formula & symmetry & system & method & remark & result & expt. \\
\hline
alpha-pentatantalum trisilicide & - & - & PBE & - & formation energy from the elements -0.61 eV/atom & formation enthalpy -334.9 kJ/mol, or -0.4339 eV/atom \\
monoclinic NiP2 & C2/c & - & PBE0 & - & formation energy from the elements -0.51 eV/atom & formation enthalpy -40 kcal/mol (298 K) \\
tetragonal bismuth(III) oxychloride & P4/nmm & - & r2SCAN+D4 & without LO-TO splitting & highest-frequency Γ mode without LO–TO splitting 487 cm⁻¹ & - \\
tetragonal Na2Ti2Sb2O & I4/mmm & - & vdW-DF-cx & - & lattice parameter a 4.105 Å; unit-cell parameter c 16.725 Å & a = 4.144, c = 16.561 Å \\
monoclinic Bi2Hg3S2Cl8 & C2/m & - & B3LYP & - & computed energy band gap 3.90 eV & band gap 3.26 eV (optical measurement) \\
monoclinic LaSbS2Br2 & P21/c & on the r2SCAN+rVV10 structure & PBE0 & - & computed Eg^dir 3.73 eV & - \\
B2 MgAg & Pm-3m & - & r2SCAN+D3 & - & average volume per atom 17.5 Å³/atom & volume 16.85 Å³/atom (diffraction) \\
cubic perovskite barium zirconium oxide & - & - & r2SCAN+rVV10 & - & average volume per atom 14.8 Å³/atom & volume 14.73 Å³/atom (diffraction) \\
La3LuSe6 & Pnnm & - & optB86b-vdW & - & average volume per atom 26.9 Å³/atom & volume 26.68 Å³/atom (193 K, diffraction) \\
orthorhombic Ba3P3O10Cl & Pca21 & on the r2SCAN structure & G0W0 and the Bethe-Salpeter equation, for the lowest exciton, which may be dark or indirect & - & computed Eg,opt 7.62 eV & - \\
dhcp lanthanum metal & - & - & vdW-DF2 & - & net magnetization 0.00 μB per atom & - \\
orthorhombic molybdenum hemicarbide & - & - & BEEF-vdW & - & formation energy from the elements -0.11 eV/atom & formation enthalpy -52.3 kJ/mol (orthorhombic, 298 K) \\
rock-salt KCl & Fm-3m & - & MS2 & - & bulk modulus 19 GPa & bulk modulus 18.1 GPa (295 K, Voigt-Reuss-Hill average of measured elastic constants) \\
m-lithium zirconium oxide & - & - & PET-OMat (a learned potential that was trained on PBE), at its own relaxed structure and not DFT's & - & formation energy from the elements -2.75 eV/atom & formation enthalpy -1777 kJ/mol (298.15 K, isoperibol solution calorimetry) \\
C15 HfV2 & Fd-3m & - & LAK & - & m_spin(V) 1.40 μB & - \\
millerite (NiS) & R3m & - & PBE & - & formation energy from the elements -0.36 eV/atom & formation enthalpy -82 kJ/mol (millerite, 298.15 K) \\
D03 Fe3Ga & - & - & BLYP & - & lattice parameter a 5.854 Å & a = 5.812 Å \\
wolframite-type magnesium wolframate & P2/c & - & r2SCAN & - & computed Eg^dir 3.87 eV & band gap 4.06 eV (wolframite, direct, optical absorption) \\
rock-salt RbCl & Fm-3m & - & optB88-vdW & - & isotropic modulus of rigidity 8.65 GPa; isotropic Young's modulus 22.4 GPa; isotropic Poisson ratio ν 0.296; elastic constant C11 46.2 GPa; elastic constant C12 4.4 GPa; elastic constant C13 4.4 GPa & shear modulus 7.8 GPa, Young's modulus 21 GPa (cubic, polycrystal, 293 K), Poisson's ratio 0.298 (NaCl structure, polycrystal, 298 K, Voigt-Reuss-Hill average of single-crystal constants, from single-crystal elastic constants), C11 36.589 GPa (NaCl type, single crystal, 298 K), C12 6.3 GPa (295 K) \\
Nb3Se5Cl7 & P21/m & - & r2SCAN & - & computed energy band gap 1.34 eV & band gap 1.49 eV (monoclinic, 300 K) \\
rock-salt SrTe & Fm-3m & - & r2SCAN+rVV10 & - & elastic constant C33 89.0 GPa; elastic constant C44 16.3 GPa; elastic constant C66 16.3 GPa & - \\
tetragonal barium dioxide & I4/mmm & - & HSE06+D3 & - & computed Eg^dir 3.72 eV & - \\
hexagonal YCo3B2 & P6/mmm & - & vdW-DF3-opt2 & - & average volume per atom 10.7 Å³/atom & volume 11.11 Å³/atom (diffraction) \\
ilmenite iron titanium trioxide & - & - & r2SCANh & - & average volume per atom 10.4 Å³/atom & volume 10.53 Å³/atom (diffraction) \\
chalcopyrite cadmium germanium diarsenide & - & - & HSEsol & - & formation energy from the elements -0.14 eV/atom & formation enthalpy -64.8 kJ/mol, or -0.168 eV/atom \\
tetragonal yttrium nickel borocarbide & I4/mmm & - & r2SCAN & - & lattice parameter a 3.515 Å; unit-cell parameter c 10.424 Å & a = 3.528, c = 10.546 Å (polycrystal, X-ray diffraction) \\
cubic cobalt diselenide & - & - & HSE06 & - & m_spin(Co) 1.17 μB & - \\
Bi2MnTe4 & R-3m & - & revPBE & it relaxed far from the starting structure; in its own antiferromagnetic order & net magnetization 0.00 μB per atom & - \\
chalcopyrite zinc silicon diphosphide & I-42d & on the r2SCAN structure & r2SCAN with independent particles and r2SCAN's gap & - & high-frequency dielectric constant 9.77 & electronic permittivity 9.68 (along c, 300 K, infrared reflectivity) \\
pyrochlore yttrium dititanate & Fd-3m & - & B3LYP & - & computed Eg^dir 4.73 eV & - \\
orthorhombic Rb3Ti3O(PO4)3(P2O7) & Pca21 & - & r2SCAN+D3 & - & computed energy band gap 3.11 eV & band gap 3.54 eV (orthorhombic, UV-Vis diffuse reflectance) \\
K2Mo2O7 & P-1 & - & PBE0 & - & computed energy band gap 5.83 eV & - \\